Benchmark for C3H5N9O4 (P21/m)

Volume. Calculations give 9.17 Å³/atom with r2SCAN+rVV10. Measurements give 9.85 Å³/atom (296 K, diffraction).